First-principles data

At the r²SCAN level, LiCs$_2$SbS$_4$ (C2) shows a magnetic moment per atom of 0.0 μ_B/atom.
At the rev-vdW-DF2 level, thorium(II) chloride (R-3m) shows a calculated bandgap energy of 0.0 eV.
According to r2SCAN, for the best-conducting or the mean polarisation, CuZnS$_4$ (copper zinc sulfide) (P2$_1$/c) has a ħω_p of the lowest plasmon (most conductive polarisation or polarisation average) of 1.39 eV.
According to r2SCAN+rVV10, Ba$_2$NiPtO$_6$ (barium nickel platinum oxide) (P-3m1) has a volume of 14 A^3/atom.
At the r²SCAN level, the Li-Ba-In compound LiBaIn$_4$ (Pmma) shows a theoretical density of 6.04 g/cm³, a formation energy with respect to competing phases of 113 meV/atom, a crystal binding energy relative to isolated atoms of 2.59 eV/atom and a DOS at E$_F$ of 0.35 per eV per atom.
At the r2SCAN+rVV10 level, Zr$_2$CBi$_2$ (P-3m1) shows a magnetic moment per atom of 0.0 μ_B/atom.
According to r2SCAN+rVV10, ZrS3 (P21/m) has a maximum eigenvalue of the hole effective-mass tensor of 3.61 mₑ, a vertical energy spacing from the valence band edge to the next band below of 0.15 eV, a smallest vertical gap to the next band up among states near the conduction band edge of 0.40 eV, a smallest energy separation to the next band among states near the valence band maximum of 0.00 eV and an electron effective mass averaged in the layer plane of 0.58 mₑ. In experiments on ZrS3 (P21/m), the hole mass is 0.87 m_e (along b, nano-ARPES).
At the GGA-PBEsol level, YCoAlSi (yttrium cobalt aluminum silicide) (Cmcm) shows an E$_f$ of -0.7 eV/atom.
At the GGA-PBEsol level, the Mo-Co-Ni compound MoCoNi$_2$ (I4/mmm) shows a volume of 11 A^3/atom.
At the r2SCAN with spin-orbit coupling level, mercury indium selenide (I-4) shows a r²SCAN spin-splitting energy ΔE at the CBM of 0.000 meV, a VB-edge spin splitting Δ$_v$ from r2SCAN of 0.000 meV, a spin-orbit split-off energy Δ$_{SO}$ (r2SCAN) of 0.354 eV, a linear-in-k spin-splitting parameter of the conduction band edge from r²SCAN of 0.04 eV Å and a r²SCAN linear spin-splitting constant α$_{VBM}$ of 0.04 eV Å.
At the r2SCAN, of the electrons alone level, RbCu2RhBr6 (P-31m) shows a Δn of 1.349 and a refractive index of 2.679.
According to r2SCAN, Reuss's bound at 300 K, half-Heusler CoZrSb has a bulk modulus in the Reuss approximation at T = 300 K from the r2SCAN meta-GGA of 142 GPa. Experiment gives it a bulk modulus of 135 GPa.
At the linear response in PBEsol level, the Ca-Tl-Pb compound Ca$_2$TlPb (Fm-3m) shows a total EPC strength of 0.49.
According to PBE against the same mixture, fluorite-type Ga$_2$Pt (compare: mixture) has a PBE energy relative to the mixture of competing phases of -24 meV/atom.
According to r2SCAN, for the best-conducting or the mean polarisation, the Rb-Au-Tl compound Rb$_2$AuTl (I4/mmm) (remark: above a zero of ε1 at 0.84 eV that is too damped to count) has a ħω_p of the lowest plasmon (most conductive polarisation or polarisation average) of 1.81 eV.
At the r2SCAN+rVV10 level, digallium trisulfide (Imm2) shows a minimum optical vibrational frequency of 87 cm-1, a highest Γ-point phonon frequency including LO–TO splitting of 443 cm-1 and a combined spectral width of the hyperbolic regions of 149 cm-1.